First-principles data

We ran GFN1-xTB (tight binding) on C$_{2}$GeSi in #160 and found that its cell volume per atom is 13 Å3/atom.
When ScHfZr6 in P-6m2 is calculated with PET-OMat-S (machine-learned potential), the cell volume per atom is 23 Å3/atom.
We ran SOGGA on Hf2ZnAl in Pmmm and found that its cell volume per atom is 18 Å3/atom.
We ran HSE06 on BiNi2GaO6 in R3 (-2.4% biaxial strain in the (11-20) plane) and found that its cell volume per atom is 10 Å3/atom.
We ran PET-MAD-S 1.6 (machine-learned potential) on ZnHgAs$_{2}$P$_{2}$ in #1 (C2 configuration, 67% heteroatomic pairs) and found that its cell volume per atom is 22 Å3/atom.
When Zr3Se2Te4 in P-3m1 is calculated with LDA, the cell volume per atom is 26 Å3/atom.
We ran PBEsol on Ca$_{2}$Rh$_{2}$Zn in #71 and found that its cell volume per atom is 20 Å3/atom.
We ran r2SCAN on NiMoF6 in R-3 (+2.4% uniaxial strain along [0001]) and found that its cell volume per atom is 13 Å3/atom.
When Cd4STe3 in R3m is calculated with r2SCAN, the cell volume per atom is 33 Å3/atom.
When Al$_{2}$Te$_{3}$ in #15 is calculated with PBEsol, the cell volume per atom is 27 Å3/atom.
We ran PBEsol on Hf$_{2}$Zr$_{2}$N$_{3}$ in #160 (-0.8% [0001] uniaxial strain) and found that its cell volume per atom is 13 Å3/atom.
When Ba6CdAu in I4/mmm is calculated with PBEsol, the cell volume per atom is 45 Å3/atom.
When InAl4N2P3 in I-4m2 is calculated with r2SCAN, the cell volume per atom is 17 Å3/atom.
When LaYO3 in P-6m2 is calculated with LDA, the cell volume per atom is 20 Å3/atom.
We ran PET-MAD-S 1.6 (machine-learned potential) on ZrPd$_{6}$Bi in #123 and found that its cell volume per atom is 17 Å3/atom.
When CsReCl6 in R-3m (at 1 GPa) is calculated with r2SCAN, the cell volume per atom is 29 Å3/atom.
We ran r²SCAN+rVV10 on NaZnI$_{3}$ in #12 and found that its cell volume per atom is 35 Å3/atom.
When In2SnGeTe4 in P-1 (P2/m order) is calculated with PBEsol, the cell volume per atom is 29 Å3/atom.
We ran rVV10 on C$_{10}$H$_{4}$Br$_{4}$N$_{2}$ in #9 (under 6 GPa pressure) (remark: doubtful: the cell isn't fully relaxed) and found that its cell volume per atom is 12 Å3/atom. As measured, C10H4Br4N2 (Cc) at ambient pressure has a volume of 15.21 Å³/atom (110 K, diffraction).
When Ir$_{5}$Pd in #123 is calculated with GAM, the cell volume per atom is 15 Å3/atom.
When HfTa3V4 in P4/mmm is calculated with PBEsol, the cell volume per atom is 16 Å3/atom.
When Ba$_{2}$Zn$_{7}$Cd in #115 is calculated with r2SCAN, the cell volume per atom is 23 Å3/atom.
When NbVBr$_{6}$ in #225 (under 3 GPa pressure) is calculated with PET-OMat-S (machine-learned potential), the cell volume per atom is 32 Å3/atom.
We ran PBEsol on CsCl-type CoSi in #221 (-3% equibiaxial strain in (001)) and found that its cell volume per atom is 10 Å3/atom.
When SnGeTe$_{3}$ in #162 (-3% equibiaxial strain in (0001)) is calculated with rev-vdW-DF2, the cell volume per atom is 31 Å3/atom.
We ran r2SCAN on K$_{3}$AlF$_{6}$ in #87 and found that its cell volume per atom is 15 Å3/atom.
We ran r2SCAN on Mn$_{6}$BGe$_{2}$ in #189 (+1% [11$\bar{2}$0] uniaxial strain) and found that its cell volume per atom is 13 Å3/atom.
When Ag$_{8}$CuSn$_{3}$ in #156 is calculated with PBEsol, the cell volume per atom is 19 Å3/atom.
We ran r²SCAN+D4 on C$_{18}$H$_{15}$NO$_{2}$ in #4 (remark: doubtful: the cell isn't fully relaxed) and found that its cell volume per atom is 9 Å3/atom. Measurements on it find a volume of 9.53 Å³/atom (193 K, diffraction).
We ran PET-OMAD-S (machine-learned potential) on VMo$_{3}$B$_{4}$ in #36 (Cmc21 configuration, 40% heteroatomic pairs) and found that its cell volume per atom is 10 Å3/atom.
When C$_{28}$H$_{16}$N$_{2}$ in #15 (under 4.5 GPa pressure) is calculated with rVV10, the cell volume per atom is 8 Å3/atom. In the lab, C28H16N2 (C2/c) at ambient pressure shows a volume of 10.38 Å³/atom (190 K, diffraction).
We ran r2SCAN on NaCrHfTe$_{4}$ in #8 (spin-restricted) and found that its cell volume per atom is 28 Å3/atom.